rhombohedral SSeW (R3m), 2D slab, thickness of 3 layers
functional: SCAN
remark: doubtful
electron affinity χ: 5.35 eV

B1 OZn(110) slab, 9.1 Å thick
functional: HSE06
electron affinity χ: 4.57 eV
lab value: OZn (P63mc): electron affinity = 4.42 eV (photoemission ionisation energy minus band gap)

O3Sn2Zn, neutral Sn on the Zn site in a sheet, simulation box of 36 atoms
functional: GGA-PBE
remark: doubtful
electron affinity χ: 2.78 eV

monoclinic ordered Hg0.75Zn0.25Se0.5Te0.5(010) slab (Cm), 8.7 Å thick
functional: WC
electron affinity χ: 4.04 eV

monoclinic AsPS3 (P21/c), 2D slab, thickness of 4 layers
functional: LDA
electron affinity χ: 3.93 eV

monoclinic ordered Ge0.25Si0.75(100) slab (C2/m), hydrogen-terminated film, 18.9 Å thick
functional: r²SCAN
electron affinity χ: 3.79 eV

CdZnNBr (R3m), (11-20) surface, 5.2 Å film
functional: SCAN
electron affinity χ: 4.31 eV

stishovite (SiO2) (P42/mnm), (110) surface, 11.9 Å film
functional: r²SCAN
electron affinity χ: 3.54 eV
lab value: SiO2 (amorphous): electron affinity = 0.9 eV (298 K)

monoclinic ordered CsK0.5Rb0.5S3(010) slab (Cm), 7.6 Å thick
functional: HSE06@PBE
electron affinity χ: 2.28 eV

trigonal Al3InN6Sc2(10-10) slab (P31m), 4.9 Å thick
functional: GGA-PBE
electron affinity χ: 2.71 eV

AlAs(110) slab, 22.3 Å thick
functional: PBE+D3(BJ)
electron affinity χ: 4.38 eV
lab value: AlAs (F-43m): electron affinity = 3.5 eV (300 K)

S2Sn, neutral S on the Sn site in a sheet, simulation box of 36 atoms
functional: HSE06@PBE
electron affinity χ: 4.95 eV

rhombohedral CdSnTe2(11-20) slab (R-3m), 8.7 Å thick
functional: GGA-PBEsol
electron affinity χ: 4.39 eV

hexagonal AgLi2P(0001) slab (P63/mmc), 7.7 Å thick
functional: PW91
electron affinity χ: 2.02 eV

ordered W0.5Mo0.5Se1.5Te0.5, 2D slab
functional: optB86b-vdW
remark: doubtful
electron affinity χ: 4.18 eV

orthorhombic BiI2S2Sb (Pmc21), 2D slab, thickness of 2 layers
functional: LDA
electron affinity χ: 4.87 eV

tetragonal CaO4W(001) slab (I41/a), 8.6 Å thick
functional: HSE06@PBE
electron affinity χ: 3.04 eV

orthorhombic ordered Hf0.5Ti0.5Si2(110) slab (F222), 6.3 Å thick
functional: GGA-PBEsol
electron affinity χ: 4.06 eV

trigonal ordered In0.5Ga0.5Sb(11-20) slab (P3m1), 4.5 Å thick
functional: r²SCAN
electron affinity χ: 3.75 eV

cubic Ag2O(111) slab, 10.9 Å thick
functional: GGA-PBEsol
electron affinity χ: 4.64 eV

hexagonal AgAl2CuO4(11-20) slab (P-6m2), 4.4 Å thick
functional: PBE+D4
electron affinity χ: 3.65 eV

β-N4Si3(0001) slab (P63/m), 5.8 Å thick
functional: PBE0@PBE
electron affinity χ: 2.99 eV
lab value: N4Si3 (amorphous): electron affinity = 2.1 eV

trigonal PtS2 (P-3m1), 2D slab, thickness of 3 layers
functional: GGA-PBE
electron affinity χ: 4.83 eV

rhombohedral ordered Ga0.25In0.75As(11-20) slab (R3m), 4.3 Å thick
functional: GGA-PBE
electron affinity χ: 3.64 eV